Calculated properties

| crystal | symmetry | system | functional | remark | result | expt. |
|---|---|---|---|---|---|---|
| Sn2AsTe | #160 | - | vdW-DF-cx | - | calculated band gap 0.0 eV | - |
| Ni2Mo3O8 | #186 | Au(Ni) defect (6-fold site), site fraction 1/4 | PBEsol | doubtful: the moment doesn't fit the electron count, so bands are partly filled on this k-mesh | calculated widest gap near the Fermi level 0.288 eV; calculated gap between filled and empty levels 0.000 eV | undoped Ni2Mo3O8 (polar hexagonal A2Mo3O8 (kamiokite type), P63mc): band gap 1.7 eV (single crystal, optical transmittance) |
| HfMoSi | #157 | W(Mo) defect, site fraction 1/9 | r2SCAN | - | density of states within about 0.4 eV of the Fermi level 0.823 states/eV per atom | - |
| HgZn4Se2Te3 (11-20) surface | #160 | thickness t = 6.3 Å | HISS | - | electron affinity 3.5 eV | - |
| Cr3Si-type Mo3Al | - | Si(Al) defect, site fraction 1/8 | LDA | - | density of states within about 0.4 eV of the Fermi level 0.458 states/eV per atom | - |
| Co2NiCu3 | #156 | - | PBEsol+DMFT | - | largest lasting moment of a d shell in the paramagnet 0.968 μB; largest instantaneous moment of a d shell 1.647 μB; mass enhancement of the quasiparticles 2.454 | - |
| Na2ZnFeF6 | #38 | - | PBEsol+DMFT | - | largest lasting moment of a d shell in the paramagnet 3.915 μB; largest instantaneous moment of a d shell 3.926 μB | - |
| hexagonal perovskite Ba5Ta4O15 | - | Mn(Ta) defect (3-fold site), site fraction 1/4 | PBEsol+SOC | - | calculated widest gap near the Fermi level 1.092 eV; calculated gap between filled and empty levels 0.000 eV | undoped Ba5Ta4O15 (layered perovskite type, P-3m1): band gap 3.9 eV (powder) |
| Ta2Nb4CN5 | #12 | neutral V(Nb) defect (next to 6 N), 36-atom cell, μi = μi(pure element) | OFR2 | doubtful: it includes the strain energy of another functional's geometry | defect formation energy 2.3 eV | - |
| AuGeTe4 | - | (100)-oriented slab, around 10 Å in thickness, indices relative to the ordered structure's axes | PBEsol | - | work function 4.8 eV | - |
| NdTlS2 (11-20) surface | #166 | thickness t = 4.1 Å | HSE06 | doubtful | calculated band gap 2.9 eV | - |
| AgAuCuSn | #11 | - | BLYP | doubtful: it includes the strain energy of another functional's geometry | energy of formation 0.1 eV per atom | - |
| CaMgIn (001) surface | #62 | thickness t = 13.1 Å | HSE06 | doubtful: it includes the strain energy of another functional's geometry | surface energy 0.8 J/m² | - |
| NaScBi2O6 | #146 | neutral O(i) defect, 30-atom cell, μi = μi(pure element) | MACE-MPA-0+D3(BJ) (machine-learned potential) | - | defect formation energy 0.8 eV | - |
| IrCu7 | #225 | neutral C(i) defect, calculated in a cell of 32 atoms | PBEsol | - | density of states within about 0.4 eV of the Fermi level 0.384 states/eV per atom | - |
| Ag2ZnSiTe4 | #121 | neutral V(Te) defect, 32-atom cell, μi = μi(pure element) | PBEsol | - | defect formation energy 1.9 eV | - |
| ordered Mg0.5Zn0.5Pd | #123 | - | r2SCAN | - | density of states within about 0.4 eV of the Fermi level 0.270 states/eV per atom | - |
| Sr3CaPd4Ag4 | Pmm2 | - | PET-OMat-S (machine-learned potential) | - | shear modulus (Hill average) 25.95 GPa; Young's modulus (Hill average) 68.54 GPa; highest zone-centre vibration of the computed cell 189.1 cm⁻¹; energy of mixing from CaPdAg and SrPdAg in the Imma structure 2.087 meV/atom; Poisson's ratio (Hill average) 0.320; longitudinal speed of sound in a polycrystal 3.670 km/s | - |
| Nb4CoPt3Ge4 | #6 | - | PBEsol | - | volume 15 Å³ per atom | - |
| Y2ScAu2 | P4/mbm | - | PBEsol | - | energy of formation -0.7 eV per atom | - |
| Ti2NbSb | - | (110)-oriented slab, around 10 Å in thickness, indices relative to the ordered structure's axes | HSEsol | - | work function 4.4 eV | - |
| SrMg2Ag4 (100) surface | #139 | thickness t = 7.2 Å | PBEsol | - | surface energy 1.0 J/m² | - |
| dibismuth triselenide | #11 | - | PBEsol | - | volume 30 Å³ per atom | Bi2Se3 (R-3m): volume 28.38 Å³/atom (diffraction) |
| MnP-type WP | Pnma | (010) surface, 8.1 Å film | PBEsol | - | density of states within about 0.2 eV of the Fermi level 0.619 states/eV per atom | - |
| Hg2PCl2 | #12 | Al(Hg) defect (next to 1 Cl and 1 P), site fraction 1/12 | HSE06 | - | calculated widest gap near the Fermi level 2.609 eV; calculated gap between filled and empty levels 0.000 eV | - |
| monoclinic Cu2GeS3 | Cc | - | SevenNet-0+D3(BJ) (machine-learned potential) | - | volume 18 Å³ per atom | - |
| stannic sulfide (110) surface | #122 | thickness t = 10.1 Å | HSE06 | - | surface energy 0.6 J/m² | - |
| In3BiSe (100) surface | #11 | thickness t = 19.5 Å | PBEsol+D3(BJ) | doubtful: it includes the strain energy of another functional's geometry | surface energy 0.8 J/m² | - |
| Mg3IrCu | #63 | - | PBEsol | - | bulk modulus 70 GPa | - |
| Ba2SrCa | P4mm | (110) surface, 6.8 Å film | HISS+SOC | doubtful | density of states within about 0.2 eV of the Fermi level 1.352 states/eV per atom | - |
| ScAgGe (11-20) surface | #187 | thickness t = 8.6 Å | vdW-DF-cx | - | density of states within about 0.2 eV of the Fermi level 0.574 states/eV per atom | - |
| ordered In0.625Ga0.375Te | #139 | neutral V(In) defect (site 1 of 2), 32-atom cell, μi = μi(pure element) | PET-OMat-S (machine-learned potential) | - | defect formation energy 0.6 eV | - |